Simulation summary

crystal & space group & system & experiment & method & remark & computed bandgap [eV] \\
\hline
ordered Cd0.625Hg0.375S0.875Se0.125 & R3m, No. 160 & uniaxial ε_[0001] = +4.5%, ε⊥ = 0 & - & revPBE+D3(BJ) & - & 0.0 \\
ordered Cd0.25Zn0.75O & I-42m, No. 121 & - & Cd0.25Zn0.75O (alloy, P63mc): band gap 2.46 eV (film, near-band-edge luminescence) & DFT-PBEsol & - & 0.2 \\
TaWSi4 & C2/m, No. 12 & ε_biax = +2.4% in the (010) plane, all other strains zero & - & rev-vdW-DF2 & - & 0.0 \\
Ba2ZnTeO6 & Fm-3m, No. 225 & - & Ba2ZnTeO6 (12-layer polytype, R-3m): band gap 3.52 eV (powder, UV-visible absorption) & DFT-PBE & - & 0.0 \\
ZnAl2O4 spinel & Fd-3m & - & - & DFT-PBE & - & 3.8 \\
L10 iron platinum & P4/mmm, No. 123 & - & - & BLYP & - & 0.0 \\
PtCoO2 & R-3m & -2.25% biaxial strain in the (0001) plane & unstrained PtCoO2 (delafossite 3R, R-3m): band gap 0 eV (metallic, no gap) & DFT-PBE & - & 0.0 \\
ReAl6 & Cmcm, No. 63 & uniaxial ε_[100] = +2.4%, ε⊥ = 0 & unstrained ReAl6 (Cmcm): band gap 0 eV (a metal, no gap) & TPSS & - & 0.0 \\
TiSiC2 & P3m1, No. 156 & - & - & DFT-PBE & - & 1.1 \\
InScO3 & R32, No. 155 & lattice parameters set to InGaO3 values & - & DFT-PBEsol & - & 3.2 \\
ordered In0.5Ga0.25Al0.25N & I-42m, No. 121 & - & - & HSE06@PBE & - & 1.7 \\
WMoS3Se & Cm & +3% biaxial strain in the (100) plane, other dimensions held & - & HSE06@PBE & - & 0.8 \\
HfSi5N8 & I-4 & - & - & HSE06@PBE & - & 4.8 \\
CdHgSTe & P3m1 & - & - & PBE0 & - & 0.8 \\
manganese metasilicate & R-3, No. 148 & - & - & DFT-HSE06 & - & 5.3 \\
lithium metasilicate & Cmc21, No. 36 & biaxial ε∥ = -0.8%, (100) plane & - & HSE06@PBE & - & 7.4 \\
BaSrAl7Ge & P4mm, No. 99 & biaxial ε∥ = +3%, (001) plane & - & PBE+D3 & - & 0.0 \\
Fe3CoPd2 & P3m1, No. 156 & - & - & MS2 & - & 0.0 \\
Co3Cu & C2/m, No. 12 & - & - & DFT-PBE & - & 0.0 \\
SrZrO3 & Cmcm & - & - & HSE06@PBE & - & 5.4 \\
Ba2ZrTiO6 & Pmm2 & - & Ba2ZrTiO6 (alloy, Pm-3m): band gap 3.3 eV (diffuse reflectance) & DFT-HSE06 & - & 3.8 \\
Ga3AlIn2N6 & P31m, No. 157 & -1.5% uniaxial deformation along [1-100] & - & HSE06@PBE & - & 2.4 \\
Al5P3As2 & R3m & +1% uniaxial strain along [0001] & - & DFT-PBE & - & 1.3 \\
PbAs2O6 & P-31m, No. 162 & lattice parameters set to HgAs2O6 values & - & DFT-PBEsol & - & 1.7 \\
Li2SrTaNbS7 & Cmmm, No. 65 & - & - & HSE03 & doubtful: the step to a band edge, which was taken from another method's bands, may not hold here & 0.0 \\
Ti4Pt3NiGe4 & R3m, No. 160 & biaxial ε∥ = +3%, (0001) plane & - & DFT-PBEsol & - & 0.6 \\
cubic perovskite yttrium orthoaluminate & - & at a pressure of 10 GPa & - & GW (G₀W₀@PBE) & - & 4.7 \\
TiWTe8 & P422 & +2.4% biaxial strain in the (001) plane & - & r²SCANh & - & 0.0 \\
thortveitite (Sc2Si2O7) & C2/m & - & - & DFT-PBEsol & - & 4.4 \\
GeSiO4 & C2221 & +2% uniaxial strain along [001] & - & HSE06@PBE & - & 6.1 \\
ordered Hf0.25Zr0.75O2 & Pmm2, No. 25 & biaxial ε∥ = +3%, (010) plane & - & DFT-PBEsol & - & 4.0 \\
t-selenium & - & biaxial ε∥ = -1.6%, (0001) plane & unstrained Se (P3121): band gap 1.8 eV (0 K) & HSE06@PBE & - & 0.8 \\